r²SCAN+U gives lithium iron fluoride (Li4FeF7) (space group F-43m, #216) a net spin moment of 0.00 μ_B/atom.
r²SCAN gives lithium strontium tin oxide (Li2SrSnO4) (space group I-42m, #121) a net spin moment of 0.00 μ_B/atom.
r²SCAN predicts that Nb3V3O13 (space group Cm) has a net spin moment of 0.18 μ_B/atom.
r²SCAN predicts that HfIr2Si2 (space group P-3m1) has a net spin moment of 0.00 μ_B/atom.
GGA-PBE gives the Y-Co-Zn compound Y2Co3Zn14 (space group R-3m, #166) a net spin moment of 0.00 μ_B/atom.
r²SCAN predicts that Li4Si3O8 (space group I-4, #82) has a net spin moment of 0.00 μ_B/atom.
r²SCAN+U predicts that cobalt fluoride (Co2F7) (space group P1, #1) (remark: the magnetic order is undecided) has a net spin moment of 0.56 μ_B/atom.
r²SCAN predicts that palladium platinum silicide (PdPtSi) (space group Pnma, #62) has a net spin moment of 0.00 μ_B/atom.
GGA-PBE gives sodium strontium arsenide (NaSrAs) (space group P4/nmm, #129) a net spin moment of 0.00 μ_B/atom.
GGA-PBE predicts that inverse Heusler CoFe2Ge has a net spin moment of 1.27 μ_B/atom. In the lab, it shows a saturation moment per atom of 1.35 μB (polycrystal, 5 K, SQUID magnetometry at 5 T).
GGA-PBEsol gives magnesium nickel silicide (MgNiSi) (space group Cmcm, #63) a net spin moment of 0.00 μ_B/atom.
r²SCAN predicts that lead palladium fluoride (PbPdF6) (space group R-3, #148) has a net spin moment of 0.00 μ_B/atom.
r²SCAN predicts that strontium copper phosphide (SrCu2P4) (space group I4/mmm, #139) has a net spin moment of 0.00 μ_B/atom.
r²SCAN+rVV10 gives CsLu3O5 (space group P-6m2) a net spin moment of 0.00 μ_B/atom.
r²SCAN predicts that La3Ni2B2N3 (space group I4/mmm) has a net spin moment of 0.00 μ_B/atom.
r²SCAN+rVV10 predicts that BaSbO5H3 (space group P-1, #2) has a net spin moment of 0.00 μ_B/atom.
r²SCAN predicts that Au2In (space group Pnma) has a net spin moment of 0.00 μ_B/atom.
GGA-PBE gives La2Os2I (space group P63/mmc) a net spin moment of 0.00 μ_B/atom.
r²SCAN predicts that barium scandium oxide (Ba5Sc4O11) (space group I4/mmm, #139) has a net spin moment of 0.00 μ_B/atom.
r²SCAN gives Cd3AsI3 (space group Amm2, #38) a net spin moment of 0.00 μ_B/atom.
GGA-PBE predicts that the Mn-Fe-Co compound MnFe2Co (space group Fm-3m, #225) has a net spin moment of 1.98 μ_B/atom.
r²SCAN+U+rVV10 predicts that cesium copper manganese bromide (Cs2CuMnBr6) (space group Cmc21, #36) has a net spin moment of 0.40 μ_B/atom.
GGA-PBE predicts that Cu2BeSiS4 (space group Pmn21) has a net spin moment of 0.00 μ_B/atom.
r²SCAN gives calcium lead iridium oxide (Ca3Pb3Ir2O12) (space group P1, #1) a net spin moment of 0.00 μ_B/atom.